Computed values

IrAlCoCu [P3m1] | r2SCAN meta-GGA | net magnetic moment μ 0.4 μB/atom
tetragonal K2MoOCl5 (potassium pentachlorooxomolybdate(V)) [I4mm], uniaxial [100] strain of -1% | SevenNet-l3i5+D3(BJ) (machine-learned potential) | E_strained − E_unstrained 0.173 meV atom⁻¹ | tension-positive uniaxial stress -0.219 GPa
triclinic Sn4Ge4SeSTe6 [P-1], (001) in-plane biaxial strain of -1.2% | HSE06 hybrid DFT | calculated min. direct gap 0.298 eV
orthorhombic Zr8Co3Cu [C222] | r2SCAN-L | calculated VBM–CBM gap 0.0 eV
monoclinic Hg3AsI3 [Pm] | DFT (PBEsol) (remark: without LO-TO splitting) | maximum zone-center phonon frequency (no LO-TO splitting) 218 1/cm
cubic VFe3 [Pm-3m] | MACE-MPA-0 (machine-learned potential) | formation energy from the elements 0.0 eV/atom
Sc2Fe2CSn2 [C2/m], spins ferromagnetic | DFT (PBEsol) | formation energy from the elements -0.4 eV/atom
trigonal InMnVBr6 [P312] | optB86b-vdW | density of electronic states g(E) within roughly 0.2 eV on either side of the Fermi level 0.630 states/eV per atom | spin polarisation in the vicinity of the Fermi level 99.93 % | maximum local spin moment 4.282 μB
orthorhombic CoCu3 [Cmcm], 90° magnetic spiral | r2SCAN meta-GGA | net magnetic moment μ 0.0 μB/atom
orthorhombic ScIn3AlN5 [Imm2], (001) in-plane biaxial strain of +1% | DSH | calculated VBM–CBM gap 1.8 eV
tetragonal FeTi2Ge2 [P4/mbm] | SevenNet-0 (machine-learned potential) (remark: without LO-TO splitting) | maximum zone-center phonon frequency (no LO-TO splitting) 274 1/cm
monoclinic NbWTe5 [P21/m] | r2SCAN+rVV10 | formation energy from the elements -0.2 eV/atom
trigonal TaMo2Si2C5 [P3m1] | OFR2 | density of electronic states g(E) within roughly 0.2 eV on either side of the Fermi level 0.469 states/eV per atom
tetragonal Ti2Bi [I4/mmm], at 8 GPa | r2SCAN meta-GGA | density of electronic states g(E) within roughly 0.2 eV on either side of the Fermi level 1.034 states/eV per atom
NbW2Se6 [Cm] | optB86b-vdW (remark: doubtful: it includes the strain energy of another functional's geometry) | formation energy from the elements -0.6 eV/atom
tetragonal LuPd4 [I4/m] | WC+SOC | density of electronic states g(E) within roughly 0.2 eV on either side of the Fermi level 0.436 states/eV per atom
rock salt germanium(II) selenide [Fm-3m], at 2 GPa | r2SCAN+rVV10 | GH 54.31 GPa | E_VRH 130.7 GPa | elastic stiffness coefficient c11 206.4 GPa | elastic stiffness coefficient c12 7.02 GPa | elastic stiffness coefficient c44 35.28 GPa | VRH Poisson's ratio 0.203
tetragonal SrRuO3 (monostrontium ruthenate) [I4/mcm] | SevenNet-0 (machine-learned potential) | volume per atom 13 A^3/atom [experiment: SrRuO3 (Pnma): volume 12.08 Å³/atom (diffraction)]
rhombohedral Ga2Al3NP4 [R3m] | PET-MAD-S 1.6 (machine-learned potential) | formation energy from the elements -0.6 eV/atom
trigonal Ni3AgCu2 [P3m1] | MACE-MPA-0 (machine-learned potential) | GH 60.85 GPa | E_VRH 160.7 GPa | elastic stiffness coefficient c11 259.2 GPa | elastic stiffness coefficient c12 117.5 GPa | elastic stiffness coefficient c13 84.21 GPa | elastic stiffness coefficient c33 255.2 GPa
monoclinic C3H9ClSn [P21/m], at 1 GPa | DFT-LDA | CBM effective mass 1.22 m₀
trigonal GaAl2Sb3 [P3m1] | r2SCAN meta-GGA | θD from the mean sound velocity 284.9 K
orthorhombic LaCoAlGa [Cmc21] | AM05+U+SOC | density of electronic states g(E) within roughly 0.2 eV on either side of the Fermi level 0.445 states/eV per atom
orthorhombic TiNiSi2 [Pmn21] | DFT (PBEsol) | density of electronic states g(E) within roughly 0.2 eV on either side of the Fermi level 0.379 states/eV per atom
HfNi2Zn [P4/mmm] | HSE06 hybrid DFT | volume per atom 14 A^3/atom
trigonal HfRh2P2 [P-3m1] | r2SCAN meta-GGA | D_calc 9.576 g/cm3 | average nearest-neighbor distance 2.380 Å | unit-cell edge length a 3.847 Å | cell length c 6.039 Å | mean distance d_avg of the 4 nearest atoms from the Rh site 2.327 Å
MnRh2WO8 [Cmmm], -3.6% biaxial strain in the (100) plane | DFT (PBEsol) | density of electronic states g(E) within roughly 0.4 eV on either side of the Fermi level 0.412 states/eV per atom | spin polarisation in the vicinity of the Fermi level 10.62 % | maximum local spin moment 2.127 μB | E_strained − E_unstrained 56.16 meV atom⁻¹ | average in-plane normal stress (+ tensile, − compressive) -25.52 GPa
orthorhombic Ta2Ni3PdAu2 [I212121] | r2SCAN meta-GGA | density of electronic states g(E) within roughly 0.4 eV on either side of the Fermi level 0.634 states/eV per atom | energy relative to the ordered C222 structure -25.08 meV atom⁻¹
triclinic C12H14N4O6Zn [P-1] | rVV10 | CBM effective mass 1.88 m₀
hexagonal ReNi7 [P-6m2] | HSE06 hybrid DFT | density of electronic states g(E) within roughly 0.2 eV on either side of the Fermi level 0.469 states/eV per atom
rhombohedral TaTiCo3Cu [R3m], +2.4% strain along [0001], no Poisson relaxation | EAM (force field) | E_strained − E_unstrained 6.019 meV atom⁻¹ | tension-positive uniaxial stress 5.928 GPa
monoclinic BaSrGeS4 [P21/m], uniaxial [100] strain of -0.8% | r2SCAN meta-GGA | volume per atom 27 A^3/atom